## gamma-TiCu [P4/nmm], +1.5% uniaxial strain along [110]
revTPSS results
electronic density of states near the Fermi level (within about 0.2 eV): 0.613 states/eV per atom
avg. Fermi velocity vF: 3.760 10⁵ m/s

## InTi₂N MAX phase
DFT-LDA results
electronic density of states near the Fermi level (within about 0.2 eV): 0.547 states/eV per atom

## hcp iron [#194]
TPSS results
electronic density of states near the Fermi level (within about 0.2 eV): 1.174 states/eV per atom
avg. Fermi velocity vF: 3.745 10⁵ m/s

## WTaSSe₃ [#156], +2.25% biaxial strain in the (0001) plane
DFT-LDA results
electronic density of states near the Fermi level (within about 0.2 eV): 0.444 states/eV per atom

## WZnO₃ [#167], +0.5% uniaxial strain along [11-20]
GGA-PBE results
electronic density of states near the Fermi level (within about 0.2 eV): 0.415 states/eV per atom

## VSnS4 [P-3m1]
PBE+rVV10L results
remark: doubtful
electronic density of states near the Fermi level (within about 0.2 eV): 0.297 states/eV per atom
spin polarisation in the vicinity of the Fermi level: 90.53 %

## C15 CaAl2 [Fd-3m]
DFT-LDA results
electronic density of states near the Fermi level (within about 0.2 eV): 0.462 states/eV per atom

## TlSbGe₂N₄ [#82]
GGA-PBE results
electronic density of states near the Fermi level (within about 0.2 eV): 0.433 states/eV per atom

## Ni₂Pd₃PtFe₂ [#38], +3.6% uniaxial strain along [010]
GGA-PBEsol results
electronic density of states near the Fermi level (within about 0.2 eV): 0.842 states/eV per atom
spin polarisation in the vicinity of the Fermi level: -60.63 %
largest atomic spin magnetic moment: 3.131 Bohr magnetons
elastic strain energy: 8.340 meV/atom
applied uniaxial stress (σ > 0 for tension): 5.901 GPa

## Al₃CoNbTi [#38]
r2SCAN meta-GGA results
electronic density of states near the Fermi level (within about 0.2 eV): 0.548 states/eV per atom
spin polarisation in the vicinity of the Fermi level: -30.26 %
largest atomic spin magnetic moment: 1.553 Bohr magnetons

## ScB₃P₄ [#160], at 3 GPa
GFN1-xTB (tight binding) results
electronic density of states near the Fermi level (within about 0.2 eV): 1.168 states/eV per atom

## γ′-Ni3Al [Pm-3m], +0.8% uniaxial strain along [001]
GGA-PBE results
electronic density of states near the Fermi level (within about 0.2 eV): 0.879 states/eV per atom
avg. Fermi velocity vF: 2.402 10⁵ m/s
spin polarisation in the vicinity of the Fermi level: -38.77 %
largest atomic spin magnetic moment: 0.247 Bohr magnetons
lab value: unstrained Ni3Al (cubic Cu3Au type (L1_2), Pm-3m): ordered moment 0.075 μB (for Ni, magnetisation)

## Tl₄Ag [#229], at 2 GPa
AM05 results
remark: doubtful
electronic density of states near the Fermi level (within about 0.2 eV): 0.435 states/eV per atom

## Al₂Rh [#123]
PW91 results
electronic density of states near the Fermi level (within about 0.2 eV): 0.423 states/eV per atom
avg. Fermi velocity vF: 7.201 10⁵ m/s

## Co2PdNiGe4 [Pm], -0.75% biaxial strain in the (001) plane
GGA-PBE results
electronic density of states near the Fermi level (within about 0.2 eV): 0.414 states/eV per atom
elastic strain energy: 1.129 meV/atom
mean in-plane normal stress in the tension-positive convention: -1.649 GPa

## CoPd [R-3m]
WC results
electronic density of states near the Fermi level (within about 0.2 eV): 1.174 states/eV per atom
avg. Fermi velocity vF: 3.356 10⁵ m/s
spin polarisation in the vicinity of the Fermi level: -76.01 %
largest atomic spin magnetic moment: 1.913 Bohr magnetons
lab value: CoPd (alloy, Fm-3m): ordered moment 2 μB (for Co, neutron diffuse scattering)